crystal & symmetry & case & theory & remark & top zone-centre optical mode [cm^-1] & experimental value \\
\hline
HfRhCuAl & F-43m & - & HSE06 & without LO-TO splitting & 254 & - \\
copper aluminum sulfide & P$\bar{4}$m2 & - & PBEsol & without LO-TO splitting & 450 & CuAlS2 (I-42d): highest zone-centre phonon 446 cm⁻¹ (single crystal, 300 K, Raman scattering) \\
GaP & I4mm & - & PBEsol & without LO-TO splitting & 313 & GaP (zincblende, F-43m): highest zone-centre phonon 365 cm⁻¹ (quoted experimental phonon frequency) \\
cadmium tin phosphide chalcopyrite & - & - & r2SCAN & without LO-TO splitting & 345 & - \\
YInNa$_2$I$_6$ & R3 & - & r2SCAN & without LO-TO splitting & 162 & - \\
IrCaRbH$_6$ & F$\bar{4}$3m & - & LDA & without LO-TO splitting & 2016 & - \\
IrGe & P213 & on the lattice of CoGe & MACE-MPA-0 (machine-learned potential) & without LO-TO splitting & 322 & - \\
CaGeSeO$_6$ & P312 & - & HSE06 & without LO-TO splitting & 759 & - \\
CsNdO2 & R-3m & at 2 GPa & SevenNet-0+D3(BJ) (machine-learned potential) & without LO-TO splitting & 425 & - \\
ordered MgS$_{0.25}$Se$_{0.5}$Te$_{0.25}$ & P$\bar{4}$m2 & - & PBEsol & without LO-TO splitting & 334 & - \\
LiScBr4 & P2/m & - & r2SCAN+D3(BJ) & without LO-TO splitting & 326 & - \\
Al$_2$GaZr & I4/mmm & - & HSE06 & without LO-TO splitting & 300 & - \\
Ag2CO3 & P21/m & +2.25% shear strain between [001] and [010] & HSE06 & without LO-TO splitting & 1561 & - \\
SiSSe & Ima2 & under an applied pressure of 8 GPa & optB86b-vdW & without LO-TO splitting & 587 & - \\
cubic antiperovskite Mg$_3$NSb & - & - & PET-OMAD-S (machine-learned potential) & without LO-TO splitting & 460 & - \\
Cd2SnO4 & Pbam & - & r2SCAN & without LO-TO splitting & 611 & - \\
SnTiZrS$_6$ & P3m1 & -2% uniaxial strain parallel to [11$\bar{2}$0] & rVV10 & without LO-TO splitting & 354 & - \\
Ag$_2$Au$_4$YLa$_5$ & I4mm & - & r2SCAN & without LO-TO splitting & 128 & - \\
CoPdAgIn & Pmmm & +1.5% shear strain between [001] and [010] & r2SCAN & without LO-TO splitting & 196 & - \\
YFrSe$_2$ & R$\bar{3}$m & - & PET-MAD-S 1.6+D3(BJ) (machine-learned potential) & without LO-TO splitting & 193 & - \\
Zn$_2$AuCaSi & I4mm & uniaxial strain ∥ [100]: -3.6%, transverse dimensions constant & HISS & without LO-TO splitting & 352 & - \\
Sc$_4$Ba$_3$O$_9$ & R$\bar{3}$ & - & r2SCAN & without LO-TO splitting & 724 & - \\
NiNb$_2$ & I4/mcm & - & r2SCAN & without LO-TO splitting & 317 & - \\
Tl$_2$MoNaF$_6$ & Fm$\bar{3}$m & (111)-plane biaxial strain: +2%, cell clamped out of plane & PET-OMat-S (machine-learned potential) & without LO-TO splitting & 476 & - \\